Calculated properties

NiCo3Fe4 (Im-3m, no. 229), -1% uniaxial strain along [111] | GGA-PBE | net spin moment: 2.1 μB/atom
Al3CdPd2 (Fmm2, no. 42), on the lattice of Pd2InAl3 | GGA-PBE | density of states within about 0.2 eV of the Fermi energy: 0.407 states/eV per atom
Co2Ni2SiGe3 (Pm) | PET-OMat-S (machine-learned potential) | E_f: -0.3 eV atom⁻¹
NiPtCoW (Pmmm, no. 47) | GGA-PBEsol | E_f: -0.1 eV atom⁻¹
ordered K3Ta0.5Nb0.5Se4 (R3, no. 146) | r²SCAN | hole effective mass (harmonic mean over directions): 1.178 m₀
Al2NCl (P3m1, no. 156), on the lattice of Ga2NCl | optB88-vdW | calculated band-gap energy: 0.0 eV
sodium germanate (Na2GeO3) (Cmc21, no. 36), at 5 GPa | GGA-PBEsol | average volume per atom: 13 Å³ per atom [observed: Na2GeO3 (Cmc21) at ambient pressure: volume = 13.78 Å³/atom (diffraction)]
TaCuS3 (Amm2, no. 38) | LDA | average volume per atom: 17 Å³ per atom [observed: TaCuS3 (Pnma): volume = 19.80 Å³/atom (diffraction)]
InGaAlP3 (P3m1), on the lattice of InGaAlAs3 | GGA-PBEsol | elastic modulus C13: 13.87 GPa | elastic modulus C33: 110.0 GPa | elastic modulus C44: 34.54 GPa | Voigt-Reuss-Hill Poisson ratio ν_VRH: 0.169 | polycrystalline P-wave velocity: 5.291 km s⁻¹ | isotropic aggregate VS: 3.340 km s⁻¹
TaZrC2 (P4/mmm, no. 123), +6.75% shear strain between [001] and [110] | GGA-PBEsol (remark: without LO-TO splitting) | top zone-centre optical mode: 640 1/cm
K2SBr3I3 (R3m, no. 160) | GGA-PBEsol | hole effective mass (harmonic mean over directions): 0.777 m₀
TiTeSe4 (Cmmm), at 1.5 GPa | GGA-PBEsol | average volume per atom: 25 Å³ per atom
Al2CuTa (I4/mmm, no. 139) | optB86b-vdW | average volume per atom: 15 Å³ per atom
PbAs2O6 (P-31m), on the lattice of HgAs2O6 | MACE-MPA-0 (machine-learned potential) | bulk modulus: 168 GPa
W3Ag2O9 (P-3m1, no. 164) | GGA-PBE (remark: doubtful: it includes the strain energy of another functional's geometry) | E_f: -1.7 eV atom⁻¹
AgRb5Te3 (P-62m, no. 189), at 1 GPa | LDA | average volume per atom: 40 Å³ per atom